Computed values

formula, symmetry, method, average volume per atom [Å³/atom], lab value
C6H15N3OP2, P-3, r2SCAN+rVV10, 8.7, "volume = 9.28 Å³/atom (173 K, diffraction)"